{"compound": "hexagonal CuIn", "space_group": "P6₃/mmc", "method": "HSE06", "volume [Å³/atom]": 19.1}
{"compound": "tetragonal WRu₂Si", "space_group": "P4/mmm", "method": "r2SCAN", "density of states within about 0.2 eV of the Fermi level [states/eV per atom]": 0.511, "mean Fermi velocity [10⁵ m/s]": 5.675, "shear modulus (Hill average) [GPa]": 155.7, "Young's modulus (Hill average) [GPa]": 400.5, "elastic constant C11 [GPa]": 568.9, "elastic constant C12 [GPa]": 139.7}
{"compound": "LaAuNiZn", "space_group": "R3m", "method": "LDA", "volume [Å³/atom]": 19.1}
{"compound": "monoclinic RbCsAg₃AuSb₂", "space_group": "Cm", "method": "HSE06", "calculated smallest direct gap [eV]": 1.419, "shear modulus (Hill average) [GPa]": 4.87, "Young's modulus (Hill average) [GPa]": 13.56, "Poisson's ratio (Hill average)": 0.393, "longitudinal speed of sound in a polycrystal [km/s]": 2.305, "transverse speed of sound in a polycrystal [km/s]": 0.968}
{"compound": "monoclinic ordered In₀.₂₅Al₀.₇₅As₀.₂₅Sb₀.₇₅", "space_group": "Cm", "system": "(001) in-plane biaxial strain of +3%, no out-of-plane cell relaxation", "method": "HSE06", "mean distance to the nearest neighbour [Å]": 2.652, "shortest distance from In to its first shell of neighbours [Å]": 2.805, "longest distance from In to its first shell of neighbours [Å]": 2.867}
{"compound": "monoclinic CsH₂N", "space_group": "P2₁/m", "method": "SG4", "calculated band gap [eV]": 2.02}
{"compound": "rhombohedral ordered HgSe₀.₈Te₀.₂", "space_group": "R3m", "system": "in the Cd₅Se₄Te lattice", "method": "PET-OMat-S (machine-learned potential)", "lowest optical phonon at the zone centre (negative if imaginary) [cm⁻¹]": 16.37}
{"compound": "PtPd", "space_group": "P-6m2", "method": "HSE12", "volume [Å³/atom]": 15.0}
{"compound": "AlAs", "system": "uniaxially strained by -3% along [110]", "method": "PBEsol", "static dielectric constant": 11.5, "experiment": "unstrained AlAs (F-43m): static permittivity 10.06 (300 K, derived from the measured refractive index)"}
{"compound": "monoclinic Cd₃Zn₃S₂Te₄", "space_group": "Cm", "method": "HSE06", "formation energy [eV/atom]": -0.63}
{"compound": "tetragonal LaYV₂O₈", "space_group": "I4̄m2", "method": "PBEsol", "formation energy [eV/atom]": -3.08}
{"compound": "rhombohedral V₃N₂", "space_group": "R3̄c", "system": "in the Nb₃N₂ lattice", "method": "rSCAN", "calculated band gap [eV]": 0.00}
{"compound": "monoclinic K₂LaYO₄", "space_group": "P2/m", "system": "+2.25% [010]/[001] shear strain", "method": "HSE06", "calculated smallest direct gap [eV]": 5.079}
{"compound": "trigonal Nb₃Se₂Te₄", "space_group": "P3m1", "method": "HSE06", "calculated band gap [eV]": 0.00}
{"compound": "tetragonal ordered Ta₄Al₀.₅Ga₀.₅Ge", "space_group": "P422", "system": "+1.2% biaxial strain parallel to (001)", "method": "r2SCAN", "remark": "doubtful", "energy relative to the unstrained cell [meV/atom]": 5.822}
{"compound": "Pb6HfO8", "space_group": "Fm-3m", "method": "HSE06", "calculated smallest direct gap [eV]": 0.818}